DFT results

PET-OMat-S (machine-learned potential) predicts that Co4MnVS8 in R3m (remark: without LO-TO splitting) has a highest phonon wavenumber at q = 0 (without LO–TO splitting) of 476 cm^-1. PBEsol predicts that PbHgS2 in P3m1 (remark: without LO-TO splitting) has a highest phonon wavenumber at q = 0 (without LO–TO splitting) of 296 cm^-1. MACE-MPA-0 (machine-learned potential) predicts that Mn2Pt3Ni2 in Cm (remark: without LO-TO splitting) has a highest phonon wavenumber at q = 0 (without LO–TO splitting) of 226 cm^-1. SevenNet-l3i5 (machine-learned potential) gives Pd8CuAgIn6 in I4/mmm (remark: without LO-TO splitting) a highest phonon wavenumber at q = 0 (without LO–TO splitting) of 174 cm^-1. MACE-MPA-0 (machine-learned potential) predicts that HfMo2TiO8 in P2/m (remark: without LO-TO splitting) has a highest phonon wavenumber at q = 0 (without LO–TO splitting) of 698 cm^-1. PBEsol gives Li4HF3 in Pm-3m (remark: without LO-TO splitting) a highest phonon wavenumber at q = 0 (without LO–TO splitting) of 945 cm^-1. PET-OMAD-S (machine-learned potential) predicts that Au2CuIn in I4/mmm (remark: without LO-TO splitting) has a highest phonon wavenumber at q = 0 (without LO–TO splitting) of 161 cm^-1. rVV10 predicts that C10H8 in P2_1/c (remark: without LO-TO splitting) has a highest phonon wavenumber at q = 0 (without LO–TO splitting) of 3109 cm^-1. SevenNet-l3i5 (machine-learned potential) predicts that AcAgTeO6 in P312 (remark: without LO-TO splitting) has a highest phonon wavenumber at q = 0 (without LO–TO splitting) of 616 cm^-1. r2SCAN predicts that CrFe5Al2 in I4/mmm (remark: doubtful: it relaxed to a cell whose proportions differ from the given one's by over 8%; without LO-TO splitting) has a highest phonon wavenumber at q = 0 (without LO–TO splitting) of 353 cm^-1. rVV10 gives C8H4N2Se2 in P2_1/c (at p = 1.5 GPa) (remark: without LO-TO splitting) a highest phonon wavenumber at q = 0 (without LO–TO splitting) of 3135 cm^-1. MACE-MPA-0 (machine-learned potential) predicts that CuAgBi2O4 in P1 (remark: without LO-TO splitting) has a highest phonon wavenumber at q = 0 (without LO–TO splitting) of 505 cm^-1. PBEsol gives MgAg2MoSe4 in I-4 (remark: not the ground state; without LO-TO splitting) a highest phonon wavenumber at q = 0 (without LO–TO splitting) of 275 cm^-1. MACE-MPA-0+D3(BJ) (machine-learned potential) predicts that SrMgTi2N4 in P4mm (remark: without LO-TO splitting) has a highest phonon wavenumber at q = 0 (without LO–TO splitting) of 804 cm^-1. PBEsol predicts that ScAgMo2O8 in P-3m1 (remark: without LO-TO splitting) has a highest phonon wavenumber at q = 0 (without LO–TO splitting) of 961 cm^-1. PBEsol gives MgZn3O4 in Cm (remark: without LO-TO splitting) a highest phonon wavenumber at q = 0 (without LO–TO splitting) of 547 cm^-1. SevenNet-0 (machine-learned potential) predicts that ScZr5 in Cm (remark: without LO-TO splitting) has a highest phonon wavenumber at q = 0 (without LO–TO splitting) of 159 cm^-1. PBEsol gives RhPt5Al4 in P4/mmm (remark: without LO-TO splitting) a highest phonon wavenumber at q = 0 (without LO–TO splitting) of 352 cm^-1. PBEsol predicts that NbCoSi in F-43m (remark: without LO-TO splitting) has a highest phonon wavenumber at q = 0 (without LO–TO splitting) of 339 cm^-1. r2SCAN predicts that L12 TiPd3 ((111) plane strained biaxially by +1.2%) (remark: without LO-TO splitting) has a highest phonon wavenumber at q = 0 (without LO–TO splitting) of 212 cm^-1. PET-OMat-S (machine-learned potential) gives Cr3RuAl4 in P4/mmm (remark: without LO-TO splitting) a highest phonon wavenumber at q = 0 (without LO–TO splitting) of 355 cm^-1. PBEsol gives PdS in P6_3/mmc ((0001) plane strained biaxially by +2%) (remark: without LO-TO splitting) a highest phonon wavenumber at q = 0 (without LO–TO splitting) of 214 cm^-1. In the lab, unstrained PdS (tetragonal PdS, P42/m) shows a highest zone-centre phonon of 400.1 cm⁻¹ (ceramic, 10 K, Raman scattering). PET-OMat-S (machine-learned potential) gives Nb2Co3Al in P4/mmm (remark: without LO-TO splitting) a highest phonon wavenumber at q = 0 (without LO–TO splitting) of 332 cm^-1. MACE-MPA-0 (machine-learned potential) predicts that CoNi2Si4 in R-3m (remark: without LO-TO splitting) has a highest phonon wavenumber at q = 0 (without LO–TO splitting) of 346 cm^-1.